Calculated properties

- Ba3CuPdO5 (Imma): r2SCAN meta-GGA volume 17.8 Å³/atom
- Li₅GaSe₄ (Pm): HSEsol volume 19.0 Å³/atom
- Fe₃Ir₄Ga (P3̄m1): r2SCAN meta-GGA volume 13.5 Å³/atom
- AuSBr (P2₁/c): r²SCAN+D4 volume 26.3 Å³/atom
- Na₅Te₃ (Fmmm): r²SCAN+rVV10 volume 33.0 Å³/atom
- LiNiAs (P6₃/mmc): GGA-PBE volume 14.5 Å³/atom
- BaCo2(AsO4)2 (P-1): GGA-PBE volume 13.6 Å³/atom; vs lab value: BaCo2(AsO4)2 (R-3): volume = 13.08 Å³/atom (293 K, diffraction)
- Co₅Be₂P (I4/mmm): r2SCAN meta-GGA volume 9.7 Å³/atom
- Cu₃MnSeS₃ (R3m): r²SCAN+rVV10 volume 19.8 Å³/atom
- Ir₃Pt₂B₃ (P3m1): r2SCAN meta-GGA volume 11.9 Å³/atom
- Sr2AsH (R-3m): GGA-PBE volume 28.0 Å³/atom
- HfMoI₇ (C2/m): r²SCAN+rVV10 volume 38.1 Å³/atom
- Cr3GeO6 (R-3): r²SCAN+U volume 11.1 Å³/atom
- Ac₂NiVO₆ (C2/m): r²SCAN+U volume 12.4 Å³/atom
- Li₂ZnS₂ (P3m1), spin-paired calculation: r2SCAN meta-GGA volume 16.5 Å³/atom
- HPOF₂ (Pnma): r²SCAN+rVV10 volume 12.1 Å³/atom
- CsZnAs (P6₃/mmc): HSEsol volume 29.8 Å³/atom
- Fe3GaAs (P-6m2): GGA-PBE volume 13.7 Å³/atom
- P₂NHBr₆ (P1): r²SCAN+D3 volume 28.1 Å³/atom
- ordered In₀.₅Al₀.₅N (I4̄2d): HSE06 hybrid DFT volume 12.6 Å³/atom
- Cu₂CrO₅ (I4₁/a): r2SCAN meta-GGA volume 11.6 Å³/atom
- Hf2N2Se (P-3m1): r2SCAN meta-GGA volume 15.0 Å³/atom
- HfNbB₂ (P4/mmm): r2SCAN meta-GGA volume 13.0 Å³/atom
- Ba₂CoFeO₅ (Pma2): r2SCAN meta-GGA volume 14.4 Å³/atom
- PbThO₃ (P4/nmm): HSE06 hybrid DFT volume 17.6 Å³/atom
- CoNi2Al4 (P4/mmm): r2SCAN meta-GGA volume 13.0 Å³/atom
- NiBeSi (F4̄3m): r2SCAN meta-GGA volume 11.8 Å³/atom
- KFeCl₃ (Pnma): GGA-PBE volume 24.7 Å³/atom; vs lab value: volume = 23.70 Å³/atom (diffraction)
- Cs₂SiTeO₆ (P3̄1c): r²SCAN+rVV10 volume 18.7 Å³/atom
- RuTe₂ (Pa3̄): GGA-PBE volume 22.5 Å³/atom; vs lab value: volume = 21.75 Å³/atom (diffraction)
- Ni₂Au₇P (P6̄m2), spin-paired calculation: r2SCAN meta-GGA volume 15.9 Å³/atom
- Na₃La₃Mo₂₀S₄₆ (P1): r²SCAN+rVV10 volume 19.3 Å³/atom